Q: What does r2SCAN meta-GGA give for a neutral oxygen-site vacancy in monazite-type NdAsO4 (O-rich)?
A: The E_f is 2.67 eV.

Task: estimate the r2SCAN+rVV10 result for SbN [Pnma] (no spin).
Answer: formation energy per atom 0.31 eV/atom

Q: What does the study of doping limits (r2SCAN+rVV10, against HSE06's band edges) give for chalcopyrite BeSnP2?
A: The E_C − E_F at the n-type doping limit is -0.01 eV and the E_F − E_V at the p-type doping limit is -0.10 eV.

Q: What does r2SCAN meta-GGA give for the (021) surface of ScIr32In15B32 [C2/m]?
A: The surface energy σ is 1.68 J/m².

Task: estimate the r2SCAN meta-GGA result for hexagonal ZnTiO3 (remark: without LO-TO splitting).
Answer: highest Γ-point phonon frequency 705 cm-1

In the lab, AlAsO4 (P3121) shows a formation enthalpy of -1431.1 kJ/mol (298.15 K).
Task: estimate the r2SCAN0 result for quartz-type AlAsO4.
Answer: formation energy per atom -2.23 eV/atom

Q: What does r2SCAN meta-GGA give for MnPdGe [Pnma]?
A: The shear modulus of elasticity is 33 GPa and the Young's modulus is 90 GPa.

Task: estimate the the study of doping limits (r2SCAN+rVV10, against HSE06's band edges) result for IrSbTe [P213].
Answer: E_C − E_F at the n-type doping limit -0.24 eV and E_F − E_V at the p-type doping limit 0.20 eV

Q: What does an estimate of Ce³⁺'s light (r2SCAN+U ΔSCF and a learned potential's force constants) give for Sr2Hf7O16 [R-3]?
A: The predicted Stokes shift ΔS of the Ce³⁺ activator is 0.19 eV and the estimated PL linewidth of each Ce(III) doublet component at T = 300 K is 178 meV.

Task: estimate the r2SCAN meta-GGA result for a (101) slab of LaAu2Ga2 [P4/nmm] (remark: perhaps lowered by a distortion).
Answer: surface energy σ 1.14 J/m²

Q: What does r2SCAN meta-GGA give for Sr4ZrN4 [P-1]?
A: The density ρ is 4.65 g/cm^3, the energy relative to competing phases is -50 meV atom⁻¹ and the cohesion energy is 4.69 eV/atom.

Q: What does r2SCAN+rVV10 give for HgCdTeS [R3m]?
A: The density ρ is 6.60 g/cm^3, the energy relative to competing phases is 85 meV atom⁻¹, the cohesion energy is 2.30 eV/atom and the total DOS at the Fermi energy is 0.01 per eV per atom.

Q: What does r2SCAN meta-GGA give for Mn4Fe2Ga3 [P-3m1]?
A: The average volume per atom is 13.6 Å3/atom.

Task: estimate the r2SCAN+U result for a (11-1) slab of K3MnO3 [P21/c].
Answer: VBM depth below vacuum 1.83 eV

Task: estimate the r2SCAN meta-GGA result for a (111) slab of L12 Ni3Sn [Pm-3m] (no spin).
Answer: electron work function 4.74 eV

Task: estimate the r2SCAN meta-GGA result for the (01-15) surface of Ca2Al3Sn [R-3m].
Answer: electron work function 3.51 eV

Q: What does HSE06 hybrid DFT give for Sb2TeSe2 [R-3m]?
A: The calculated electronic band gap is 0.79 eV.

Q: What does r2SCAN meta-GGA give for Bi4Mn3ScO12 [C2] (remark: the magnetic order is undecided)?
A: The largest local moment is 3.29 μB, the spontaneous magnetization is 0.55 T and the magnetic energy difference ΔE = E_other − E_FM (lowest-energy other order) is 0.0 meV per magnetic atom.

Experiment gives KNbS2 (P63/mmc) a volume of 19.65 Å³/atom (diffraction).
Q: What does r2SCANh give for KNbS2 [P63/mmc]?
A: The average volume per atom is 20.0 Å3/atom.

Task: estimate the r2SCAN meta-GGA result for a (10-12) slab of Mn5Si3-type Zr5Si3 [P63/mcm].
Answer: surface energy σ 1.88 J/m²

Task: estimate the the study of a defect (r2SCAN, along one configuration coordinate) result for Ge on As's site in MgZnSi2As4 [I-4].
Answer: defect electron-phonon coupling strength (Huang-Rhys S) 7.1 and RT width of the acceptor PL band 0.26 eV

Q: What does r2SCAN meta-GGA give for Zr4Sb3 [I-43d]?
A: The magnetization M is 0.00 Bohr magnetons per atom.

Task: estimate the r2SCAN meta-GGA result for the (111) surface of Sc3Ir4Ga8 [Fm-3m].
Answer: surface energy σ 1.43 J/m²

Task: estimate the r2SCANh result for sulvanite-type Cu3NbSe4.
Answer: formation energy per atom -0.66 eV/atom

Q: What does r2SCAN meta-GGA give for the (01-11) surface of AlIr2O6 [P321]?
A: The surface energy σ is 1.98 J/m².

Q: What does r2SCAN meta-GGA give for Sc35AlSb18P18 [P3m1]?
A: The average volume per atom is 21.9 Å3/atom.

Task: estimate the r2SCAN+rVV10 result for MoRhP [Pnma].
Answer: average volume per atom 13.4 Å3/atom

Q: What does HSE06 hybrid DFT give for Al5As3Se3 [Cm]?
A: The calculated electronic band gap is 2.18 eV.

Q: What does HSE06 hybrid DFT give for Ho6WO12 [R-3] (remark: 4f levels left out)?
A: The calculated smallest direct gap is 4.51 eV and the calculated band gap in the presence of spin-orbit coupling is 4.33 eV.

Q: What does r2SCAN meta-GGA give for a (021) slab of ScO [Pmmn]?
A: The electron work function is 3.84 eV.

Q: What does r2SCAN meta-GGA give for CdGa2SnAs4 [I-4]?
A: The formation energy per atom is -0.31 eV/atom.

Q: What does r2SCAN meta-GGA give for NiIrGe2 [Pmn21]?
A: The formation energy per atom is -0.34 eV/atom.